vdW-DF3-opt2 run on tetragonal LaNiGeN (P4/nmm) finished: electronic DOS in a window of about ±0.2 eV centered on the Fermi energy = 0.500 states/eV per atom
MVS run on Bi2TeO6 (Aea2) finished: computed smallest direct gap = 2.229 eV
r2SCAN run on trigonal RuAuF6 (P-31c) finished: max. atomic spin moment ms = 1.708 μB
r2SCAN run on monoclinic RuZr5N5 (C2/m) finished: enthalpy of formation = -1.36 eV/atom
r2SCAN run on trigonal ZnSiSe (P3m1) finished: enthalpy of formation = 0.11 eV/atom
SOGGA run on orthorhombic Zr4N4AtI3 (Amm2) (remark: doubtful: it includes the strain energy of another functional's geometry) finished: E − E(Fmm2 ordering) = 0.473 meV/atom
r2SCAN run on rhombohedral NbSiC2 (R3m) finished: electronic DOS in a window of about ±0.2 eV centered on the Fermi energy = 0.445 states/eV per atom, mean carrier speed at the Fermi energy = 3.362 10⁵ m/s
AM05 run on monoclinic BNT (C2/m) finished: computed smallest direct gap = 3.001 eV [experiment: Bi0.5Na0.5TiO3 (rhombohedral perovskite, R3c): band gap = 3.3 eV]
HSE06 run on rhombohedral Rb2SnSe2O8 (R-3m) finished: computed smallest direct gap = 4.877 eV, Hill-averaged shear modulus GH = 17.34 GPa, VRH Young's modulus = 45.01 GPa, elastic constant C11 = 63.06 GPa, elastic constant C12 = 29.88 GPa, elastic constant C13 = 20.99 GPa
HSE06 run on tetragonal Gd2Ag2In (P4/mbm) finished: total magnetic moment per atom = 3.04 μB/atom
AM05 run on tetragonal KNaMnH6 (P4/nmm) (remark: doubtful: it includes the strain energy of another functional's geometry) finished: E − E(F-43m ordering) = -10.59 meV/atom
PBEsol run on hexagonal indium monobismuthide (P-6m2), +2% uniaxial deformation along [0001] (remark: doubtful: the k-mesh, or the interpolation on it, may be too coarse) finished: electronic DOS in a window of about ±0.2 eV centered on the Fermi energy = 0.527 states/eV per atom
r2SCAN run on BaO6Br2 (C2/c) finished: enthalpy of formation = -0.79 eV/atom [experiment: formation enthalpy = -752.7 kJ/mol (compiled standard thermochemical table)]
r2SCAN run on La5CoSn (P4/mmm), -1.2% biaxial strain in the (001) plane finished: reflectance at 589 nm = 58.38 %, n(589 nm) = 2.783, k (589 nm) = 3.527, n(193 nm) = 0.837, k (193 nm) = 2.109
BEEF-vdW run on trigonal Sc4TiMnPt6 (P-3m1), at the lattice parameters of Sc4TiMnNi6 finished: electronic DOS in a window of about ±0.4 eV centered on the Fermi energy = 0.700 states/eV per atom, electron spin polarization in an energy window around EF = -2.96 %, max. atomic spin moment ms = 2.676 μB
HSE06+D3(BJ) run on monoclinic KH2I (P21/m) finished: computed VBM–CBM gap = 5.46 eV